According to AM05, Hf4TiSnSiGeO16 (Pmmm) has an average volume per atom of 11.2 Å³ per atom.
At the DFT (r2SCAN) level, YNbO₄ (No. 13) shows a direction-averaged hole mass m_h (harmonic mean) of 1.776 m0.
At the DFT (r2SCAN) level, a VN(101̄0) slab (No. 194) (4.8 Å film) shows a mean density of states in a window of roughly ±0.2 eV centred on E_F of 0.858 states/eV per atom.
According to PBE+D3(BJ), Ba₂SrPbO (No. 123) has a bulk modulus B of 39 GPa.
At the DFT (r2SCAN) level, a Ga₃Al₂As₄Sb(010) slab (No. 44) (4.1 Å film) shows an EA of 3.76 eV.
According to DFT (r2SCAN), C54 TiGe2 (Fddd) has a lattice parameter along the a axis of 5.031 angstrom, a lattice parameter b of 8.617 angstrom and a unit-cell parameter c of 8.755 angstrom. As measured, it has a = 8.611, b = 5.031, c = 8.789 Å (powder XRD, on the paper's own axes).
At the WC level, a (100) surface slab of HgZnF₄ (about 10 Å thick ({110} on the underlying tetragonal axes), with Cl for the outermost F) shows an EA of 5.91 eV.
At the HSEsol level, a sheet of ZnIn2S4 (remark: doubtful) shows an EA of 6.91 eV.